Computed values

hafnium indium carbide MAX phase / DFT-PBEsol / formation energy: -0.78 eV per atom
Nb2TaZrN4 in Pmm2, under biaxial strain of -3% in the (001) plane / SCAN / density of states within about 0.2 eV of the Fermi level: 0.299 states/eV per atom
MoW3Se6Te2, sheet, -1% uniaxial strain in its plane, at right angles to a shortest lattice vector / DFT-PBE (remark: doubtful) / ionization energy: 4.75 eV
LiInO in C2/m, P = 4 GPa / DFT (r2SCAN) / longest distance from In to its first shell of neighbours: 2.762 Å / change in volume: -6.184 %
fcc palladium / DFT (LDA) / density of states within about 0.2 eV of the Fermi level: 2.062 states/eV per atom / mean Fermi velocity: 3.033 10⁵ m/s / shear modulus (Hill average): 57.35 GPa / Young's modulus (Hill average): 158.9 GPa / elastic constant C11: 273.4 GPa / elastic constant C12: 211.2 GPa; vs measured: shear modulus = 44 GPa (ultrasonic pulse-echo overlap), Young's modulus = 117 GPa (cold worked), C11 = 234.1 GPa, C12 = 176 GPa (single crystal, 300 K)
MoWS2Te2, two-dimensional (2D) nanosheet / DFT (LDA) (remark: doubtful) / ionization energy: 4.58 eV
Mo4SSe7 in P3m1, -3.6% biaxial strain in the (0001) plane, other dimensions held / GFN1-xTB (tight binding) (remark: doubtful: it relaxed to a cell whose proportions differ from the given one's by over 8%) / calculated band gap: 0.84 eV
zinc-blende boron monophosphide in F-43m / DFT-PBEsol / calculated band gap: 1.27 eV; vs measured: band gap = 2.0 eV (adamantine, 300 K)
TiSrN2 in P4/nmm, P = 10 GPa / DFT-PBEsol (remark: without LO-TO splitting) / highest zone-center phonon: 858 cm⁻¹
Pt7Co6Fe in P4/mmm, P = 10 GPa / PET-OMat-S (machine-learned potential) / volume: 12.5 Å³ per atom
Zn2CdGa2GeO8 in Cm, -1.5% uniaxial strain along [010] / DFT-PBE / lattice constant a: 17.73 Å / lattice constant b: 3.151 Å / lattice constant c: 5.853 Å / density: 5.940 g/cm³ / mean distance to the nearest neighbour: 1.969 Å / shortest distance from Ga to its first shell of neighbours: 1.861 Å
PdPb2 in I4/mcm / r2SCAN+rVV10 / density of states within about 0.2 eV of the Fermi level: 0.470 states/eV per atom